- Zn3S2Se (space group P3m1), at 1.5 GPa: SevenNet-0 (machine-learned potential) (remark: without LO-TO splitting) highest zone-center phonon 296 cm⁻¹
- rock salt sodium hydride: PBEsol volume 13.8 Å³ per atom; vs experimental value: volume = 14.53 Å³/atom (diffraction)
- trigonal Fe-Co-Pt-Ni compound Fe₃CoPtNi (space group P3m1), (0001) biaxial strain, ε = -0.75%: r2SCAN density of states within about 0.2 eV of the Fermi level 0.580 states/eV per atom, spin polarisation near the Fermi level -59.03 %, largest spin moment on one atom 2.860 μB
- tetragonal hafnium zirconium selenide HfZrSe₄ (space group I4̄m2), external pressure of 3 GPa: MACE-MPA-0 (machine-learned potential) volume 24.9 Å³ per atom